[DFT (r2SCAN)] nickeline (nickel arsenide): density ρ = 7.878 g/cc, average nearest-neighbour interatomic distance = 2.428 Å, unit-cell parameter a = 3.601 Å, lattice parameter c = 5.016 Å, average of the 8 shortest interatomic distances from the Ni site = 2.448 Å; vs measured: density 7.57 g/cm³ (hexagonal), a = 3.6, c = 5 Å (NiAs type)
[LAK] hexagonal HfN (hafnium mononitride) (P6₃/mmc) (remark: doubtful): average vF = 5.227 10⁵ m/s
[DFT (r2SCAN)] cubic PdSi (palladium monosilicide) (Fm3̄m), pressure: 1.5 GPa (remark: doubtful: it includes the strain energy of another functional's geometry): ΔH relative to Pnma = 496.8 meV/atom
[DFT (PBEsol)] CsBrF6 (R-3), -0.75% uniaxial strain along [0001]: static dielectric constant = 7
[PET-OMat-S (machine-learned potential)] rhombohedral Al₄NiRhRu₂ (R3̄m): lowest optical phonon frequency at Γ (imaginary shown as negative) = 147.4 cm⁻¹
[PET-OMat-S (machine-learned potential)] TiCoSi (P-62m), +1% uniaxial strain along [1-100]: strain energy Es = 0.808 meV/atom, uniaxial stress σ (positive in tension) = 2.045 GPa
[DFT (PBEsol)] SiGe5N8 (Cc), -0.8% biaxial strain in the (001) plane: strain energy Es = 1.762 meV/atom, ⟨σ∥⟩ (tension positive) = -2.948 GPa
[PET-MAD-S 1.6 (machine-learned potential)] orthorhombic Al₃MgB₈ (Pmmm), biaxially strained by +3.6% in the (001) plane, cell otherwise fixed: lowest optical phonon frequency at Γ (imaginary shown as negative) = 183.7 cm⁻¹
[PBE+D2] hexagonal GeSiC₂ (P6̄m2), pressure: 2 GPa: computed lowest direct band-gap energy E_dir = 1.441 eV
[DFT (LDA)] tetragonal Mn₂CoFe₂ (I4mm) (remark: doubtful: it includes the strain energy of another functional's geometry): enthalpy of formation = 0.1 eV/atom
[DFT (r2SCAN)] wurtzite CdSe (P63mc), +3% uniaxial strain along [0001]: strain energy Es = 4.787 meV/atom, uniaxial stress σ (positive in tension) = 1.817 GPa
[optB88-vdW] monoclinic ScY₂Ba₄SbSe₁₀ (Cm) (remark: doubtful: it includes the strain energy of another functional's geometry): enthalpy of formation = -1.9 eV/atom
[DFT (PBEsol)] hexagonal AgK₅Se₃ (P6̄2m): unit-cell parameter a = 8.809 Å, lattice parameter c = 4.779 Å, density ρ = 2.794 g/cc, average nearest-neighbour interatomic distance = 2.956 Å
[revPBE] tetragonal WGeSi (I4mm): enthalpy of formation = -0.1 eV/atom
[PBE+U] NaMgHBr2 (Pmmm): hole effective mass mh* harmonically averaged over directions = 1.201 m0
[HSE06@PBE] MoSe₂ (molybdenum diselenide), 2D form, +1.2% in-plane uniaxial strain perpendicular to the shortest lattice vector: computed Eg = 1.9 eV
[hybrid DFT (HSE06)] trigonal TiSiC₂ (P3m1): computed Eg = 1.9 eV
[DFT (PBE)] monoclinic AlGaN₂ (Cm), (100) biaxial strain, ε = -1.2%: effective mass of electrons = 0.24 m0
[DFT (r2SCAN)] Sr5Co2MnO10 (Cm): highest spin magnetic moment among all atomic sites = 3.250 Bohr magnetons
[DFT (LDA)] orthorhombic CuLa₄LiO₈ (Cmmm), +2.4% strain applied along the [100] axis: strain energy Es = 3.755 meV/atom, uniaxial stress σ (positive in tension) = 4.138 GPa
[rev-vdW-DF2] rhombohedral B₂O₃ (boron trioxide) (R3̄c), biaxially strained by +3% in the (0001) plane, cell otherwise fixed: strain energy Es = 16.94 meV/atom, ⟨σ∥⟩ (tension positive) = 8.932 GPa
[DFT (PBEsol)] monoclinic Cd₂SiMoO₇ (Cm): hole effective mass mh* harmonically averaged over directions = 3.314 m0
[DFT (PBEsol)] rhombohedral Ni₃IrGeSi₃ (R3), pressure: 4.5 GPa: electronic DOS in a window of about ±0.2 eV centered on the Fermi energy = 0.307 states/eV per atom
[DFT (LDA)] Pt (Fm-3m): V/N = 15 Å³ per atom; vs measured: volume 15.08 Å³/atom (diffraction)
[PBE+D3(BJ)] monoclinic Mo₂W₂S₇Se (Pm), -2% strain applied along the [010] axis: hole effective mass mh* harmonically averaged over directions = 0.758 m0, strain energy Es = 5.416 meV/atom, uniaxial stress σ (positive in tension) = -4.867 GPa
[DFT (PBEsol)] CuCo2Ni (P3m1): density ρ = 9.402 g/cc, average nearest-neighbour interatomic distance = 2.422 Å, unit-cell parameter a = 2.464 Å, lattice parameter c = 8.063 Å, average of the 12 shortest interatomic distances from the Cu site = 2.492 Å
[SevenNet-0 (machine-learned potential)] trigonal AlAuTe₂ (P3m1): lowest optical phonon frequency at Γ (imaginary shown as negative) = 33.79 cm⁻¹
[BLYP] C14 Zn₂Ti, (0001) biaxial strain, ε = -3% (remark: doubtful): electronic DOS in a window of about ±0.4 eV centered on the Fermi energy = 1.139 states/eV per atom
[DFT (PBE)] trigonal ZnCdMgSe₃ (P3m1) (remark: without LO-TO splitting): maximum zone-center phonon frequency (no LO-TO splitting) = 289 cm⁻¹
[PBE+U] Eu3CoSi2Ge (C2/m): highest spin magnetic moment among all atomic sites = 6.750 Bohr magnetons
[DFT (PBEsol)] monoclinic Co₃Li₄OF₈ (Cm), (100) biaxial strain, ε = -1%: V/N = 9 Å³ per atom
[PET-MAD-S 1.6 (machine-learned potential)] tetragonal Ni₂LuSi₂ (I4/mmm), (001) biaxial strain, ε = -2%: V/N = 14 Å³ per atom